First-principles data

| compound | symmetry | system | method | calculated smallest valence-to-conduction band gap at the same k-point [eV] | observed |
|---|---|---|---|---|---|
| caesium hydride(101̄0) surface | P6₃/mmc | 14.9 Å film | LDA | 1.344 | CsH (Fm-3m): band gap = 4.4 eV (at zero pressure) |
| scandium orthoaluminate perovskite | Pnma | - | LDA | 4.771 | - |
| MgTl₂SiTe₄ | I4̄2m | - | HISS | 1.252 | - |
| cadmium carbodiimide(101̄0) surface | R3̄m | 6.1 Å film | WC | 0.603 | - |
| CsBiSTe(112̄0) surface | R3m | 8.7 Å film | sX-LDA | 2.049 | - |
| CdHgS₂(101̄0) surface | R3̄m | 7.1 Å film | PBEsol+D3(BJ) | 0.293 | - |
| 16H polytype of CdI2 | P63mc | - | HSE12s | 3.463 | CdI2 (4-layer polytype, P-3m1): smallest direct gap = 3.6 eV (film, 150 nm, 295 K, optical absorption) |
| Al₂SiS(110) surface | I4̄2d | 3.9 Å film | HSE06 | 2.155 | - |